formula	symmetry	theory	critical temperature within the anisotropic Migdal–Eliashberg formalism [K]	expt.
orthorhombic Ag₂Cd	Cmcm	anisotropic Eliashberg theory in PBEsol	0.0	-
tetragonal Pd₃Cd	I4/mmm	anisotropic Eliashberg theory in PBEsol	0.1	-
tetragonal Hf₂Ta₅Ga	P4/mmm	anisotropic Eliashberg theory in PBEsol	7.8	-
cubic Au₂Bi	Fd3̄m	anisotropic Eliashberg theory in PBEsol	0.4	superconducting temperature = 1.7 K (roughly, by resistivity and heat capacity, on a single crystal)
LiCd	Pm-3m	anisotropic Eliashberg theory in PBEsol	0.5	-
rhombohedral Lu₃ScPb₂Te₂	R3m	anisotropic Eliashberg theory in PBEsol	0.0	-
trigonal PtB (platinum monoboride)	P3̄m1	anisotropic Eliashberg theory in PBEsol	0.0	-
NaLi2P2	I4/mmm	anisotropic Eliashberg theory in PBEsol	0.0	-
hexagonal LiYPd₂As₂	P6₃/mmc	anisotropic Eliashberg theory in PBEsol	2.3	-
Nb2W	I4/mmm	anisotropic Eliashberg theory in PBEsol	2.2	-
cubic NbPdCu₄	F4̄3m	anisotropic Eliashberg theory in PBEsol	2.4	-
tetragonal La₂NiPd₅	P4/mmm	anisotropic Eliashberg theory in PBEsol	0.0	-